{"compound": "Pd3SbSn2", "space_group": "Pnma", "method": "r²SCAN+rVV10", "net magnetic moment [μB/atom]": 0.00}
{"compound": "NiAl2O4 (nickel aluminate)", "space_group": "Imma", "method": "r²SCAN+U", "bulk modulus [GPa]": 208}
{"compound": "zinc-blende GaAs", "space_group": "F-43m", "system": "(110) surface", "experimental value": "electron affinity = 4.07 eV (single crystal, (110) face, photoelectric threshold minus gap), ionisation energy = 5.47 eV ((110) face)", "method": "r²SCAN+rVV10", "semilocal electron affinity [eV]": 3.92, "semilocal ionisation energy [eV]": 5.11}
{"compound": "CdZr(AsO4)2", "space_group": "I-4m2", "method": "r²SCAN+rVV10", "electrons' distance to the next band at their edge [eV]": 1.13, "holes' least distance to the next band, among the states near their edge [eV]": 0.25, "hole mass in the lightest direction [mₑ]": 0.82, "hole mass in the heaviest direction [mₑ]": 17.5, "distance from the holes' edge to the other spin's [eV]": 0.00, "holes' distance to the next band at their edge [eV]": 0.71}
{"compound": "SiCH4Br", "space_group": "Pbca", "method": "HSEsol", "theoretical band gap [eV]": 6.01}
{"compound": "C5H4O2N4", "space_group": "P-1", "experimental value": "volume = 11.40 Å³/atom (295 K, diffraction)", "method": "r²SCAN+rVV10", "volume [Å³/atom]": 10.4}
{"compound": "BaMgO8Si2Sr2", "space_group": "P-3m1", "method": "DFT-HSE06", "theoretical band gap [eV]": 6.66}
{"compound": "Föppl-structure lithium peroxide", "method": "DFT-r2SCAN", "depth of the self-trapped hole's level [eV]": 2.21, "hole self-trapping energy [eV]": 0.826}
{"compound": "Cu2S4Ti", "space_group": "Imma", "method": "DFT-r2SCAN", "bulk modulus [GPa]": 82}
{"compound": "Ca4NiO6", "space_group": "R-3c", "method": "DFT-r2SCAN", "theoretical band gap [eV]": 1.79}
{"compound": "AgAuTe", "space_group": "C2/m", "method": "DFT-HSE06", "theoretical band gap [eV]": 0.00}
{"compound": "Sr7Bi16TiO48", "space_group": "C2/m", "method": "DFT-HSE06", "net magnetic moment [μB/atom]": 0.00}
{"compound": "Si6Ta3V7", "space_group": "Cm", "method": "DFT-r2SCAN", "density [g/cm³]": 8.06, "energy above competing phases [meV/atom]": 33, "cohesive energy [eV/atom]": 5.88, "states at Fermi level [per eV per atom]": 0.50}
{"compound": "Sc2MoO6", "space_group": "P321", "method": "r²SCAN+rVV10", "net magnetic moment [μB/atom]": 0.00}
{"compound": "Mn6Sn6Zr", "space_group": "P6/mmm", "method": "DFT-r2SCAN", "net magnetic moment [μB/atom]": 0.00}
{"compound": "BNb2", "space_group": "I4/mcm", "system": "(111) surface plane", "method": "DFT-r2SCAN", "surface energy [J/m2]": 3.04}
{"compound": "LaNi3Rh2", "space_group": "Cmmm", "system": "(110) surface", "method": "the study of adsorption in HSE06+D4 (starting from r²SCAN's structures)", "remark": "on one of two sides that nearly tie", "adsorption energy of N by HSE06+D4 [eV]": -0.69, "adsorption energy of N less that of O by HSE06+D4 [eV]": 0.28}
{"compound": "IrCuAl2", "space_group": "Cmme", "method": "r²SCAN+rVV10", "density [g/cm³]": 9.74, "energy above competing phases [meV/atom]": -44, "cohesive energy [eV/atom]": 5.51, "states at Fermi level [per eV per atom]": 0.08}
{"compound": "AlCu8Si2", "space_group": "P-3m1", "system": "(0001) surface plane", "method": "DFT-r2SCAN", "surface energy [J/m2]": 1.14}
{"compound": "La3N3O2Si", "space_group": "Fmm2", "method": "the study of doping limits (r²SCAN, against HSE06's band edges)", "n-type doping limit below the conduction-band bottom [eV]": 0.871, "p-type doping limit above the valence-band top [eV]": 1.11}
{"compound": "AsIn16O48Sc15", "space_group": "R3", "method": "r²SCANh", "net magnetic moment [μB/atom]": 0.00}
{"compound": "Sc2Fe", "space_group": "I4/mmm", "method": "DFT-r2SCAN", "remark": "the magnetic order is undecided", "net magnetic moment [μB/atom]": 0.00}
{"compound": "SO3", "space_group": "P21/c", "experimental value": "volume = 13.78 Å³/atom (diffraction)", "method": "r²SCAN+rVV10", "volume [Å³/atom]": 12.7}
{"compound": "rutile titanium dioxide", "space_group": "P4_2/mnm", "experimental value": "shear modulus = 115 GPa (rutile, isotropic average), Young's modulus = 282 GPa (rutile, polycrystal, 298 K)", "method": "r²SCAN+rVV10", "shear modulus [GPa]": 118, "Young's modulus [GPa]": 305}
{"compound": "perovskite lanthanum indate", "method": "r²SCAN+rVV10", "electrons' distance to the next band at their edge [eV]": 1.82, "holes' least distance to the next band, among the states near their edge [eV]": 0.00, "hole mass in the lightest direction [mₑ]": 0.72, "hole mass in the heaviest direction [mₑ]": 6.00, "distance from the holes' edge to the other spin's [eV]": 0.00, "holes' distance to the next band at their edge [eV]": 0.15}
{"compound": "AsCaPd2", "space_group": "Pnma", "method": "DFT-r2SCAN", "elongation of the equilibrium shape": 1.14, "flatness of the equilibrium shape": 1.13, "share of the equilibrium shape on its main form of face [%]": 30, "mean surface energy of the equilibrium shape [J/m²]": 0.919, "formation energy of a 5 nm particle [eV per atom]": -0.731, "sphericity of the equilibrium shape": 0.95}
{"compound": "MgSi24Ta11", "space_group": "C2", "method": "DFT-r2SCAN", "volume [Å³/atom]": 14.5}
{"compound": "cubic perovskite strontium metasilicate", "system": "Rh replacing Si", "method": "r²SCAN, against HSE06's band edges", "defect's donor level, below the conduction-band bottom [eV]": 3.73}
{"compound": "Ag8Mg16Ga7SbTe32", "space_group": "I-42m", "method": "HSEsol", "formation energy [eV/atom]": -0.65}
{"compound": "WSi15C16", "space_group": "Cm", "method": "DFT-r2SCAN", "largest atomic moment [μB]": 0.75, "magnetisation [T]": 0.00, "lead of parallel spins over the best other order [meV per magnetic atom]": -8}
{"compound": "CuPt7Rh16", "space_group": "Cm", "method": "DFT-r2SCAN", "shear modulus [GPa]": 130, "Young's modulus [GPa]": 338}
{"compound": "BeBr24Cl12Cs12Pb11", "space_group": "P1", "method": "DFT-r2SCAN", "net magnetic moment [μB/atom]": 0.00}